Calculated properties

[HSE06] Hf7TaC6N2 (space group Cm), neutral Hf vacancy (site 7 of 7), 48-atom cell: density of states within about 0.4 eV of the Fermi level = 0.127 states/eV per atom
[PBEsol] GeS (space group R3m), (11-20)-oriented surface, 7.5 Å film: ionization energy = 4.88 eV; vs measured: GeS (orthorhombic (GeS-type, Pnma)): ionisation energy = 5.7 eV (photoemission)
[r²SCAN+rVV10] Cd2OTe (space group I-42d), (110)-oriented surface, 8.2 Å film: ionization energy = 5.41 eV
[r2SCAN] Cu4InSb (copper indium antimonide) (space group F-43m), neutral antisite indium on the copper sublattice, 24-atom cell, from the pure elements (remark: doubtful): formation energy = 0.27 eV
[PBEsol] MgTiCu4 intermetallic (space group F-43m), zirconium substitutional on titanium, 1 in 4: density of states within about 0.4 eV of the Fermi level = 0.635 states/eV per atom
[r2SCAN] Ru12AlGa2 (space group I4/m): formation energy = -0.02 eV/atom
[SevenNet-0 (machine-learned potential)] Ga3AlSiO8 (space group Cm), fluorine substitutional on oxygen (site 2 of 8), 1 in 16: substitution energy = 0.72 eV
[HSE06] Cd3HgS3Se (space group Cm), (010)-oriented surface, 10.4 Å film: ionization energy = 6.39 eV
[r2SCAN] MgTiIrRh (space group F-43m), Fe substituting for Rh, 1 in 8: lattice constant a = 6.136 Å, mean distance from the doped site to its 8 nearest neighbours = 2.621 Å, change in volume per atom = -0.640 %
[r2SCAN] Cu2SnS3 (space group Cmc21), (100) surface, 17.0 Å film: electron affinity = 4.65 eV
[r²SCAN+rVV10] Ca2Rh6B (calcium rhodium boride) (space group Fm-3m), (111)-oriented surface, 9.3 Å film: surface energy = 1.87 J/m2
[optB88-vdW] Ni2Ge (nickel germanide) (space group P63/mmc): density of states within about 0.4 eV of the Fermi level = 0.569 states/eV per atom